Calculated properties

Ba2HfNbO6 [I4/mmm], F substituting for O, 1 in 18 | DFT (PBEsol) | substitutional energy: 0.9 eV
CoFe2Mn2(0001) slab [R-3m, no. 166], 9.9 Å film | MEAM (force field) | E_surf: 1.2 J/m^2
NiCu2AsS4(100) slab [I-42m, no. 121], 5.2 Å film | DFT (r2SCAN) | E_surf: 0.5 J/m^2
In3Ga2P2As3 [Cm] | DFT (PBEsol) | computed direct gap E_g,dir: 0.170 eV
Al3InAsSb3(010) slab [Cm, no. 8], 10.8 Å film | optPBE-vdW (remark: doubtful: it includes the strain energy of another functional's geometry) | E_surf: 0.6 J/m^2
PdCo2Ti2(100) slab [P4/mbm, no. 127], 10.1 Å film | BEEF-vdW | work function Φ: 4.1 eV
BaSrPtSi [R3m], (11-20) surface, 6.4 Å film | DFT (r2SCAN) | E_surf: 0.6 J/m^2
GaZr5HfSb2 [Amm2, no. 38] | rSCAN | electronic DOS in a window of about ±0.4 eV centered on the Fermi energy: 0.410 states/eV per atom
PtBr2I2 [C2/m, no. 12], Al_Pt, 1 in 5 | r2SCAN+D3(BJ) | cell length a: 8.331 angstrom | lattice constant b: 9.176 angstrom | length of lattice vector c: 3.959 angstrom | average bond length at the dopant site (6 nearest neighbors): 2.661 angstrom | ΔV_atom/V_atom: 0.674 %
Sr2CaAu2 [P4/mbm], (100) surface, 12.1 Å film | BLYP (remark: doubtful: it includes the strain energy of another functional's geometry) | E_surf: 0.7 J/m^2
Zn2ScGe [P4/mmm, no. 123], neutral Sc_Ge, 32-atom cell, from the pure elements | PET-OMat-S (machine-learned potential) | defect formation energy: 1.5 eV
CuScCaSe3 [P21/m, no. 11], neutral Li_i, 24-atom cell | hybrid DFT (HSE06) | computed widest DOS gap near the Fermi level E_F: 1.180 eV | computed energy separation between the highest filled and lowest empty states: 0.000 eV
GaIn3MgBa [P3m1, no. 156] | SOGGA11 | electronic DOS in a window of about ±0.4 eV centered on the Fermi energy: 0.516 states/eV per atom | enthalpy of mixing ΔH_mix from the P6/mmm end members BaMgGa4 and BaMgIn4: 17.60 meV/atom
Bi2Te3-type In2Te3, Y_In, 1 in 14 | PET-OMat-S (machine-learned potential) (remark: doubtful: it includes the strain energy of another functional's geometry) | substitutional energy: -2.9 eV
TlI3(001) slab [Pnma, no. 62], 9.6 Å film | hybrid DFT (HSE06) | electron affinity χ: 4.1 eV
Sn2GaMg9 [P4/mmm, no. 123], In_Sn, 1 in 8 | DFT (r2SCAN) | electronic DOS in a window of about ±0.4 eV centered on the Fermi energy: 0.361 states/eV per atom
Pt2HfS6 [R-3, no. 148], 2D form, 2 layers | DFT-LDA | ionization potential (IP): 6.3 eV
TlAlAu2Ti2 [P-4m2, no. 115] | hybrid DFT (HSE06) | calculated density: 10.09 g/cc | average nearest-neighbour interatomic distance: 2.658 angstrom | mean separation ⟨d⟩ between aluminum and its 4 closest neighbors: 2.606 angstrom | mean separation ⟨d⟩ between thallium and its 4 closest neighbors: 2.760 angstrom
Pt2La3Si4 [C2/m, no. 12] | hybrid DFT (HSE06) | electronic DOS in a window of about ±0.2 eV centered on the Fermi energy: 0.398 states/eV per atom
SnCuF6 [P-1, no. 2] | DFT (r2SCAN) | volume per atom: 13 Å³ per atom [measured: volume = 13.44 Å³/atom (diffraction)]
Hf3S4Se2 [P31m, no. 157] | rVV10 | directionally averaged hole effective mass (harmonic mean): 0.634 mₑ | G_H: 24.32 GPa | Young's modulus E in the Hill approximation: 60.08 GPa | C11: 128.2 GPa | C12: 25.89 GPa
ScAuAgGa [F-43m], (110) surface, 6.9 Å film | hybrid DFT (HSE06) (remark: doubtful: the cells may differ in a second way, such as a distortion that only some of them made, so their differences needn't come from the stated change) | work function Φ: 4.2 eV
CsVN2 [Fd-3m], Nb substituting for V, 1 in 8 | DFT (r2SCAN) | substitutional energy: -0.1 eV
CuZrBr6 [C2], neutral H interstitial, 32-atom cell | r2SCAN+D3(BJ) | total magnetization of the cell: 3 Bohr magnetons | maximum atom-resolved spin moment: 0.469 Bohr magnetons